DFT results

Q: What does r2SCAN meta-GGA give for Cu2LaLuO2S2 (P4mm, no. 99)?
A: The volume is 15.7 Å³ per atom.

Q: What does MACE-MPA-0 (machine-learned potential) give for TaV10Zr (C2/m, no. 12)?
A: The volume is 14.6 Å³ per atom.

Task: estimate the r2SCAN meta-GGA result for RbBaHgSb (F-43m).
Answer: volume 37.8 Å³ per atom

Q: What does r2SCAN meta-GGA give for I4KRb3 (Cmmm, no. 65) ((001)-plane biaxial strain: -1%)?
A: The volume is 48.6 Å³ per atom.

Q: What does BEEF-vdW give for Ga2STe3Tl2 (P3m1, no. 156)?
A: The volume is 34.9 Å³ per atom.

Task: estimate the HSE06+D3 result for Al2BrClS2 (Cm, no. 8).
Answer: volume 26.6 Å³ per atom

Task: estimate the DFT-LDA result for GeS8Si3 (I-42m, no. 121).
Answer: volume 19.9 Å³ per atom

Task: estimate the PBEsol+U result for CsS2Y (R-3m, no. 166).
Answer: volume 28.0 Å³ per atom

Q: What does HSE06 hybrid DFT give for Li2CdCl2Br2 (Cmmm)?
A: The volume is 23.0 Å³ per atom.

Q: What does HSEsol give for PV (I41md, no. 109)?
A: The volume is 12.5 Å³ per atom.
In experiments on PV (P63/mmc), the volume is 13.62 Å³/atom (diffraction).

Task: estimate the PET-MAD-S 1.6 (machine-learned potential) result for TaReMoP3 (Cm).
Answer: volume 14.7 Å³ per atom

Q: What does WC give for AgO4S (P-1, no. 2) ((010)-plane biaxial strain: -3%)?
A: The volume is 13.1 Å³ per atom.